Computed values

Boltzmann equation in r2SCAN+rVV10 predicts that Ba$_2$Cu$_2$ThSe$_5$ [C2/m] has a wave-like tunneling fraction of the lattice thermal conductivity at 300 K from r2SCAN with van der Waals corrections of 6.42 %, a max-to-min anisotropy ratio of the phonon thermal conductivity at 300 K from r²SCAN BTE calculations of 1.76, a minimum over directions of the lattice thermal conductivity κ$_l$ at 300 K from r2SCAN Boltzmann transport of 1.45 W/mK, a mode-averaged phonon linewidth normalized by frequency at 300 K in r2SCAN with van der Waals corrections of 2.6 % and an average lattice thermal conductivity at 300 K from the Boltzmann transport equation with r2SCAN of 1.84 W/mK.
Boltzmann equation in r2SCAN+rVV10 gives Ag$_2$Al$_2$Te$_3$S [C2] a wave-like tunneling fraction of the lattice thermal conductivity at 300 K from r2SCAN with van der Waals corrections of 8.30 %, a max-to-min anisotropy ratio of the phonon thermal conductivity at 300 K from r²SCAN BTE calculations of 1.39, a minimum over directions of the lattice thermal conductivity κ$_l$ at 300 K from r2SCAN Boltzmann transport of 0.77 W/mK, a mode-averaged phonon linewidth normalized by frequency at 300 K in r2SCAN with van der Waals corrections of 3.2 % and an average lattice thermal conductivity at 300 K from the Boltzmann transport equation with r2SCAN of 0.95 W/mK.
Boltzmann equation in r2SCAN+rVV10 predicts that Ag$_2$BeSiTe$_4$ [I$\bar{4}$] has a wave-like tunneling fraction of the lattice thermal conductivity at 300 K from r2SCAN with van der Waals corrections of 6.20 %, a max-to-min anisotropy ratio of the phonon thermal conductivity at 300 K from r²SCAN BTE calculations of 1.19, a minimum over directions of the lattice thermal conductivity κ$_l$ at 300 K from r2SCAN Boltzmann transport of 1.31 W/mK, a mode-averaged phonon linewidth normalized by frequency at 300 K in r2SCAN with van der Waals corrections of 2.7 % and an average lattice thermal conductivity at 300 K from the Boltzmann transport equation with r2SCAN of 1.48 W/mK.
Boltzmann equation in r2SCAN+rVV10 predicts that zinc-blende CdTe [F-43m] has a wave-like tunneling fraction of the lattice thermal conductivity at 300 K from r2SCAN with van der Waals corrections of 1.63 %, a max-to-min anisotropy ratio of the phonon thermal conductivity at 300 K from r²SCAN BTE calculations of 1.00, a minimum over directions of the lattice thermal conductivity κ$_l$ at 300 K from r2SCAN Boltzmann transport of 5.52 W/mK, a mode-averaged phonon linewidth normalized by frequency at 300 K in r2SCAN with van der Waals corrections of 2.7 % and an average lattice thermal conductivity at 300 K from the Boltzmann transport equation with r2SCAN of 5.52 W/mK. Measurements on it find a thermal conductivity of 7.5 W/(m K) (300 K).
Boltzmann equation in r2SCAN+rVV10 gives Ca2GaGeN [P21/m] a wave-like tunneling fraction of the lattice thermal conductivity at 300 K from r2SCAN with van der Waals corrections of 4.13 %, a max-to-min anisotropy ratio of the phonon thermal conductivity at 300 K from r²SCAN BTE calculations of 2.10, a minimum over directions of the lattice thermal conductivity κ$_l$ at 300 K from r2SCAN Boltzmann transport of 2.35 W/mK, a mode-averaged phonon linewidth normalized by frequency at 300 K in r2SCAN with van der Waals corrections of 2.1 % and an average lattice thermal conductivity at 300 K from the Boltzmann transport equation with r2SCAN of 3.93 W/mK.
Boltzmann equation in r2SCAN+rVV10 gives In5As3S3 [Pmm2] a wave-like tunneling fraction of the lattice thermal conductivity at 300 K from r2SCAN with van der Waals corrections of 1.94 %, a max-to-min anisotropy ratio of the phonon thermal conductivity at 300 K from r²SCAN BTE calculations of 2.72, a minimum over directions of the lattice thermal conductivity κ$_l$ at 300 K from r2SCAN Boltzmann transport of 2.32 W/mK, a mode-averaged phonon linewidth normalized by frequency at 300 K in r2SCAN with van der Waals corrections of 1.7 % and an average lattice thermal conductivity at 300 K from the Boltzmann transport equation with r2SCAN of 4.00 W/mK.
Boltzmann equation in r2SCAN+rVV10 predicts that HgCd$_2$SeS$_2$ [Cmc2$_1$] has a wave-like tunneling fraction of the lattice thermal conductivity at 300 K from r2SCAN with van der Waals corrections of 10.74 %, a max-to-min anisotropy ratio of the phonon thermal conductivity at 300 K from r²SCAN BTE calculations of 1.35, a minimum over directions of the lattice thermal conductivity κ$_l$ at 300 K from r2SCAN Boltzmann transport of 0.85 W/mK, a mode-averaged phonon linewidth normalized by frequency at 300 K in r2SCAN with van der Waals corrections of 3.6 % and an average lattice thermal conductivity at 300 K from the Boltzmann transport equation with r2SCAN of 0.98 W/mK.
Boltzmann equation in r2SCAN+rVV10 predicts that AgAlTeS [Cc] has a wave-like tunneling fraction of the lattice thermal conductivity at 300 K from r2SCAN with van der Waals corrections of 8.00 %, a max-to-min anisotropy ratio of the phonon thermal conductivity at 300 K from r²SCAN BTE calculations of 1.48, a minimum over directions of the lattice thermal conductivity κ$_l$ at 300 K from r2SCAN Boltzmann transport of 0.88 W/mK, a mode-averaged phonon linewidth normalized by frequency at 300 K in r2SCAN with van der Waals corrections of 3.3 % and an average lattice thermal conductivity at 300 K from the Boltzmann transport equation with r2SCAN of 1.07 W/mK.